Calculated properties

With r²SCAN, we obtain for MoAg in R-3m, No. 166 a volume of 16.3 Å³/atom.

With r²SCAN, we obtain for In2Ti2O7 in C2/m, No. 12 a volume of 13.8 Å³/atom.

Calculations on Pd2CuGa in P4/mmm, No. 123 (-0.8% biaxial strain in the (001) plane) with HSE06 yield a volume of 13.8 Å³/atom.

Calculations on L12 VRh3 (+1.6% biaxial strain in the (001) plane) with PET-MAD-S 1.6 (machine-learned potential) yield a volume of 13.6 Å³/atom. Experiment gives unstrained VRh3 (Pm-3m) a volume of 13.66 Å³/atom (diffraction).

With PET-OMat-S (machine-learned potential), we obtain for YRuAu in Imma, No. 74 a volume of 19.3 Å³/atom.

With PBEsol, we obtain for wurtzite-stannite Cu2HgGeS4 in Pmn21 (+2.25% biaxial strain in the (010) plane) a volume of 20.1 Å³/atom. Experimentally, unstrained Cu2HgGeS4 (I-42m) has a volume of 19.84 Å³/atom (diffraction).

With PET-OMat-S+D3(BJ) (machine-learned potential), we obtain for C14H12O8S4 in P-1, No. 2 a volume of 11.2 Å³/atom. When it is measured, the volume is 11.43 Å³/atom (100 K, diffraction).

Calculations on Al3GaP4S12Se4 in P1 with SevenNet-0+D3(BJ) (machine-learned potential) yield a volume of 22.1 Å³/atom.

With PBEsol, we obtain for VWB4 in Pmmm, No. 47 (-2% uniaxial strain along [100]) a volume of 8.1 Å³/atom.

Calculations on Ti2N2BrI in Pmm2, No. 25 with PET-OMAD-S+D3(BJ) (machine-learned potential) yield a volume of 18.0 Å³/atom.

With r2SCAN+rVV10, we obtain for TiSnZrS6 in P-31c, No. 163 a volume of 21.9 Å³/atom.

With PBEsol, we obtain for MgGeP2 in I-42d a volume of 21.9 Å³/atom.

Calculations on BaPdIrSi2 in I-4m2, No. 119 with SCAN+rVV10 yield a volume of 20.6 Å³/atom.

Calculations on CaCdV2O7 in C2 with PET-OMAD-S (machine-learned potential) yield a volume of 14.3 Å³/atom.

Calculations on ScPd2Cd in Fm-3m with LDA yield a volume of 16.3 Å³/atom.

Calculations on BeMnTe2 in I-42d, No. 122 with r²SCAN (remark: not the ground state) yield a volume of 27.0 Å³/atom.